Simulation summary

formula; space group; system; theory; remark; result; experiment
monoclinic Fe₄PtPd₃; C2/m; -; PBEsol; -; "lattice parameter along the a axis 8.314 Å; length of lattice vector b 3.783 Å; lattice parameter c 7.554 Å; volumetric mass density 11.57 g/cm3; mean NN distance 2.637 Å; angle β between the conventional lattice vectors a and c 117.0 deg"; -
perfluoronaphthalene (C₁₀F₈); -; +0.8% uniaxial strain parallel to [010]; rVV10; -; "lattice parameter along the a axis 9.106 Å; length of lattice vector b 6.099 Å; lattice parameter c 8.674 Å; volumetric mass density 2.093 g/cm3; mean NN distance 1.358 Å; smallest first-neighbour distance of carbon 1.344 Å"; -
hexagonal Mn; P6₃/mmc; pressurized to 15 GPa; r2SCAN; -; "lattice parameter along the a axis 2.424 Å; lattice parameter c 11.77 Å; volumetric mass density 9.136 g/cm3; mean NN distance 2.406 Å; smallest first-neighbour distance of manganese 2.403 Å; maximum first-shell bond length around manganese 2.424 Å"; Mn (I-43m) at ambient pressure: density 7.43 g/cm³
β-ZrSi; Cmcm; -3% uniaxial strain along [001]; r2SCAN; -; "lattice parameter along the a axis 3.831 Å; length of lattice vector b 9.974 Å; lattice parameter c 3.643 Å; volumetric mass density 5.693 g/cm3; mean NN distance 2.566 Å; smallest first-neighbour distance of silicon 2.408 Å"; "ZrSi (Cmcm): a = 3.752, b = 9.9, c = 3.749 Å (powder, Debye-Scherrer X-ray diffraction, on the paper's own axes); unstrained ZrSi (phase not stated): density 5.56 g/cm³ (X-ray)"
tetragonal TaTiCo₂; P4/mmm; -4.5% uniaxial strain parallel to [001]; r2SCAN; -; "lattice parameter along the a axis 4.433 Å; lattice parameter c 2.706 Å; volumetric mass density 10.83 g/cm3; mean NN distance 2.597 Å; smallest first-neighbour distance of tantalum 2.597 Å; maximum first-shell bond length around tantalum 3.134 Å"; -
monoclinic C₈H₇NO₂; P2₁; -; HSE06+D3; -; "lattice parameter along the a axis 4.324 Å; length of lattice vector b 6.905 Å; lattice parameter c 11.76 Å; volumetric mass density 1.421 g/cm3; mean NN distance 1.130 Å; angle β between the conventional lattice vectors a and c 97.01 deg"; -
orthorhombic Ag₂InBi₃; Amm2; biaxially strained by +1% in the (001) plane; r2SCAN; -; "lattice parameter along the a axis 3.481 Å; length of lattice vector b 5.146 Å; lattice parameter c 17.97 Å; volumetric mass density 9.880 g/cm3; mean NN distance 2.997 Å; smallest first-neighbour distance of bismuth 3.026 Å"; -
orthorhombic NiSeO₃; Pnma; biaxially strained by -4.5% in the (001) plane; HSE06; not the ground state; "lattice parameter along the a axis 5.636 Å; length of lattice vector b 7.204 Å; lattice parameter c 5.123 Å; volumetric mass density 5.928 g/cm3; mean NN distance 1.776 Å; smallest first-neighbour distance of oxygen 1.711 Å"; -
C12H12O4; C2/m; -; r2SCAN+D3(BJ); -; "lattice parameter along the a axis 12.57 Å; length of lattice vector b 6.217 Å; lattice parameter c 6.121 Å; volumetric mass density 1.529 g/cm3; mean NN distance 1.150 Å; angle β between the conventional lattice vectors a and c 90.32 deg"; a = 13.58, b = 6.437, c = 5.895 Å (single crystal, 293 K, single-crystal X-ray diffraction, on the paper's own axes)
monoclinic CaNaAuGeS₄; C2; biaxially strained by -3% in the (010) plane; HSE06; -; "lattice parameter along the a axis 9.090 Å; length of lattice vector b 7.245 Å; lattice parameter c 6.769 Å; volumetric mass density 4.167 g/cm3; mean NN distance 2.363 Å; smallest first-neighbour distance of calcium 2.885 Å"; -
orthorhombic Ta₅Ga₆; Cmmm; pressurized to 5 GPa; r2SCAN; -; "lattice parameter along the a axis 4.401 Å; length of lattice vector b 27.73 Å; lattice parameter c 2.832 Å; volumetric mass density 12.72 g/cm3; mean NN distance 2.602 Å; smallest first-neighbour distance of gallium 2.392 Å"; -
triclinic C₆Al₂Cl₁₀N₂S₄; P1̄; +2% uniaxial strain parallel to [001]; HSE06+D3; -; "lattice parameter along the a axis 7.169 Å; length of lattice vector b 7.341 Å; lattice parameter c 11.55 Å; volumetric mass density 1.911 g/cm3; mean NN distance 1.758 Å; smallest first-neighbour distance of sulfur 1.544 Å"; C6Al2Cl10N2S4 (P-1): a = 7.202, b = 7.229, c = 11.284 Å (293 K, X-ray diffraction, on the paper's own axes)
orthorhombic Os₃O₆Br₅Cl; Fmm2; -; r2SCAN+D3(BJ); -; "lattice parameter along the a axis 5.247 Å; length of lattice vector b 15.72 Å; lattice parameter c 14.86 Å; volumetric mass density 5.968 g/cm3; mean NN distance 2.101 Å; smallest first-neighbour distance of oxygen 1.853 Å"; -
MnGaGe; P4/nmm; +1.2% biaxial strain in the (001) plane; PBEsol; -; "lattice parameter along the a axis 3.926 Å; lattice parameter c 5.714 Å; volumetric mass density 7.439 g/cm3; mean NN distance 2.489 Å; smallest first-neighbour distance of germanium 2.477 Å; maximum first-shell bond length around germanium 2.778 Å"; unstrained MnGaGe (Cu2Sb type, P4/nmm): a = 3.963, c = 5.895 Å
rhombohedral UCdO₄; -; -; r2SCAN; -; "lattice parameter along the a axis 3.851 Å; lattice parameter c 17.64 Å; volumetric mass density 9.117 g/cm3; mean NN distance 2.158 Å"; a = 3.864, c = 17.46 Å (α, powder diffraction)
monoclinic C₈H₆N₂S₆; P2₁/c; pressurized to 2 GPa; HSE06+D3; -; "lattice parameter along the a axis 3.828 Å; length of lattice vector b 9.710 Å; lattice parameter c 14.60 Å; volumetric mass density 1.983 g/cm3; mean NN distance 1.345 Å; smallest first-neighbour distance of carbon 1.084 Å"; C8H6N2S6 (P21/c): a = 4.046, b = 9.986, c = 14.858 Å (single crystal, 150 K, single-crystal X-ray diffraction, on the paper's own axes)
rhombohedral Ba₂BiTaO₆; R3̄; pressurized to 2 GPa; HSE06; -; "lattice parameter along the a axis 6.054 Å; lattice parameter c 14.61 Å; volumetric mass density 8.171 g/cm3; mean NN distance 2.163 Å; smallest first-neighbour distance of oxygen 1.988 Å; maximum first-shell bond length around oxygen 1.988 Å"; -
trigonal Hf₂Zr₂NbS₁₀; P3m1; pressurized to 2 GPa; r2SCAN+D3(BJ); -; "lattice parameter along the a axis 3.563 Å; lattice parameter c 28.31 Å; volumetric mass density 5.083 g/cm3; mean NN distance 2.522 Å; smallest first-neighbour distance of niobium 2.506 Å; maximum first-shell bond length around niobium 2.507 Å"; -
orthorhombic Ag₂CdSiSe₂Te₂; Fmm2; biaxially strained by -1% in the (001) plane; HSE06; -; "lattice parameter along the a axis 8.394 Å; length of lattice vector b 8.660 Å; lattice parameter c 12.56 Å; volumetric mass density 5.599 g/cm3; mean NN distance 2.497 Å; smallest first-neighbour distance of selenium 2.299 Å"; -
triple perovskite Ba₃NiNb₂O₉; -; -0.75% uniaxial strain parallel to [112̄0]; r2SCAN; -; "lattice parameter along the a axis 5.758 Å; lattice parameter c 7.086 Å; volumetric mass density 6.566 g/cm3; mean NN distance 2.156 Å; smallest first-neighbour distance of barium 2.858 Å; maximum first-shell bond length around barium 2.903 Å"; "unstrained Ba3NiNb2O9 (1:2 ordered hexagonal perovskite, P-3m1): density 6.554 g/cm³ (theoretical density from lattice parameters); unstrained Ba3NiNb2O9 (P-3m1): a = 5.755, c = 7.065 Å (2 K, neutron powder diffraction)"
tetragonal Sn₂GePb; I4̄2d; -; r2SCAN; -; "lattice parameter along the a axis 6.456 Å; lattice parameter c 12.78 Å; volumetric mass density 6.448 g/cm3; mean NN distance 2.733 Å; smallest first-neighbour distance of lead 2.908 Å; maximum first-shell bond length around lead 2.908 Å"; -
rhombohedral Rb₂PbSe₂O₈; R3̄m; -; HSE06; -; "lattice parameter along the a axis 5.842 Å; lattice parameter c 22.10 Å; volumetric mass density 5.065 g/cm3; mean NN distance 1.890 Å"; -
rhombohedral Ga₂NAs; R3m; biaxially strained by +0.8% in the (0001) plane; r2SCAN; -; "lattice parameter along the a axis 3.623 Å; lattice parameter c 17.92 Å; volumetric mass density 5.585 g/cm3; mean NN distance 2.100 Å; smallest first-neighbour distance of nitrogen 1.951 Å; maximum first-shell bond length around nitrogen 2.158 Å"; -
trigonal Bi₂O₃; P31c; biaxially strained by -3.6% in the (0001) plane; PBEsol; -; "lattice parameter along the a axis 7.404 Å; lattice parameter c 6.060 Å; volumetric mass density 10.76 g/cm3; mean NN distance 2.165 Å; smallest first-neighbour distance of bismuth 2.162 Å; maximum first-shell bond length around bismuth 2.554 Å"; unstrained Bi2O3 (α (bismite), P21/c): density 9.371 g/cm³ (298 K, X-ray density)
monoclinic WTiSn₂Se₈; C2/m; -; r2SCAN; -; "lattice parameter along the a axis 13.07 Å; length of lattice vector b 7.821 Å; lattice parameter c 7.205 Å; volumetric mass density 5.925 g/cm3; mean NN distance 2.582 Å; angle β between the conventional lattice vectors a and c 123.1 deg"; -
tetragonal Mn₃Co₄Ga; P4/mmm; -; r2SCAN; -; "lattice parameter along the a axis 4.004 Å; lattice parameter c 5.711 Å; volumetric mass density 8.528 g/cm3; mean NN distance 2.448 Å"; -
orthorhombic ScHfAu₄Si₂; Amm2; biaxially strained by -0.8% in the (001) plane; r2SCAN; -; "lattice parameter along the a axis 6.929 Å; length of lattice vector b 3.995 Å; lattice parameter c 9.993 Å; volumetric mass density 12.82 g/cm3; mean NN distance 2.605 Å; smallest first-neighbour distance of silicon 2.526 Å"; -
monoclinic AgCu₂AsSe₃S; Cm; -; r2SCAN; -; "lattice parameter along the a axis 8.107 Å; length of lattice vector b 8.110 Å; lattice parameter c 6.653 Å; volumetric mass density 5.492 g/cm3; mean NN distance 2.348 Å; angle β between the conventional lattice vectors a and c 126.8 deg"; -
rhombohedral Be₂Mg₃Se₂Te₃; R3m; biaxially strained by +2% in the (0001) plane; HSE06; -; "lattice parameter along the a axis 4.244 Å; lattice parameter c 51.84 Å; volumetric mass density 3.892 g/cm3; mean NN distance 2.515 Å; smallest first-neighbour distance of tellurium 2.411 Å; maximum first-shell bond length around tellurium 2.789 Å"; -
cubic Fr₂AgCl₆; Fm3̄m; pressurized to 4.5 GPa; r2SCAN; -; "lattice parameter along the a axis 9.764 Å; volumetric mass density 5.470 g/cm3; mean NN distance 2.653 Å; smallest first-neighbour distance of chlorine 2.425 Å; maximum first-shell bond length around chlorine 2.425 Å; volumetric change -17.20 %"; -
β-As₂Te₃; -; +1.6% uniaxial strain parallel to [0001]; HSE06+D3; -; "lattice parameter along the a axis 4.013 Å; lattice parameter c 29.82 Å; volumetric mass density 6.380 g/cm3; mean NN distance 2.833 Å; smallest first-neighbour distance of tellurium 2.802 Å; maximum first-shell bond length around tellurium 2.958 Å"; "unstrained As2Te3 (R-3m): a = 4.047, c = 29.492 Å (300 K, powder diffraction); unstrained As2Te3 (monoclinic, C2/m): density 6 g/cm³ (single crystal, 293 K)"
orthorhombic Nb₃V₅Pd; Imm2; -; r2SCAN; -; "lattice parameter along the a axis 3.174 Å; length of lattice vector b 9.185 Å; lattice parameter c 9.322 Å; volumetric mass density 7.820 g/cm3; mean NN distance 2.630 Å"; -